DFT results

In1 Mg3 Rh2 in Cmmm by r²SCAN → elastic constant (C11) 168 GPa, elastic constant (C12) 22.6 GPa, elastic constant (C13) 69.1 GPa, elastic constant (C22) 179 GPa, elastic constant (C23) 88.8 GPa, elastic constant (C33) 147 GPa
C16H20Cu2MgN2O22 in P-1 by r2SCAN+rVV10 → elastic constant (C24) -9.4 GPa, elastic constant (C25) -3.5 GPa, elastic constant (C26) 7.6 GPa, elastic constant (C34) -16.5 GPa, elastic constant (C35) 5.9 GPa, elastic constant (C36) -1.8 GPa
Lu in P6_3/mmc by r²SCAN → elastic constant (C11) 99.7 GPa, elastic constant (C12) 33.7 GPa, elastic constant (C13) 17.0 GPa, elastic constant (C33) 103 GPa, elastic constant (C44) 36.3 GPa; vs experiment: C11 = 86.23 GPa (single crystal, ultrasonic), C12 = 32 GPa (single crystal), C13 = 28 GPa (single crystal, ultrasonic), C33 = 83.35 GPa (hcp, single crystal, 77.2 K), C44 = 26.8 GPa (295 K, measured values compiled by Hearmon)
HfTi2NiIr2Al3 in Amm2 by r²SCAN → elastic constant (C44) 86.8 GPa, elastic constant (C55) 115 GPa, elastic constant (C66) 108 GPa
TaNbO5 in Cc by r²SCAN → elastic constant (C11) 251 GPa, elastic constant (C12) 110 GPa, elastic constant (C13) 108 GPa, elastic constant (C22) 200 GPa, elastic constant (C23) 55.2 GPa, elastic constant (C33) 165 GPa
VOCl in Pmmn by r2SCAN+U+rVV10 → elastic constant (C44) 13.0 GPa, elastic constant (C55) 16.3 GPa, elastic constant (C66) 56.7 GPa
C1 Se5 V4 in C2/m by r²SCAN → elastic constant (C46) -4.4 GPa
Cl2 Eu1 in Pnma by r2SCAN+rVV10 → elastic constant (C44) 12.6 GPa, elastic constant (C55) 16.1 GPa, elastic constant (C66) 28.0 GPa
FeB-type ThSi by r²SCAN → elastic constant (C11) 154 GPa, elastic constant (C12) 89.6 GPa, elastic constant (C13) 71.2 GPa, elastic constant (C22) 120 GPa, elastic constant (C23) 64.8 GPa, elastic constant (C33) 172 GPa
Fe2 Ga5 Ti4 in P2/m by r²SCAN → elastic constant (C11) 213 GPa, elastic constant (C12) 67.6 GPa, elastic constant (C13) 85.9 GPa, elastic constant (C22) 176 GPa, elastic constant (C23) 72.9 GPa, elastic constant (C33) 221 GPa
F3 Pt1 in R-3 by r²SCAN → elastic constant (C15) -6.4 GPa
Ca2RuGa2 in Immm by r²SCAN → elastic constant (C11) 94.2 GPa, elastic constant (C12) 52.6 GPa, elastic constant (C13) 26.6 GPa, elastic constant (C22) 79.4 GPa, elastic constant (C23) 30.8 GPa, elastic constant (C33) 110 GPa
Br1 Cs1 O3 U1 in P2_1/m by r2SCAN+rVV10 → elastic constant (C46) 1.9 GPa
K2 O9 Si4 in P-1 by r²SCAN → elastic constant (C24) -5.7 GPa, elastic constant (C25) -2.4 GPa, elastic constant (C26) -3.1 GPa, elastic constant (C34) -6.9 GPa, elastic constant (C35) 0.2 GPa, elastic constant (C36) -3.1 GPa
Ge1 Ni1 V2 in P2_1/m by r²SCAN → elastic constant (C44) 85.4 GPa, elastic constant (C55) 89.6 GPa, elastic constant (C66) 88.3 GPa, elastic constant (C15) -3.9 GPa, elastic constant (C25) 28.3 GPa, elastic constant (C35) -28.1 GPa
Bi3 In4 S10 in P-1 by r²SCAN → elastic constant (C24) -9.1 GPa, elastic constant (C25) 0.1 GPa, elastic constant (C26) 0.0 GPa, elastic constant (C34) 12.3 GPa, elastic constant (C35) 0.1 GPa, elastic constant (C36) -0.2 GPa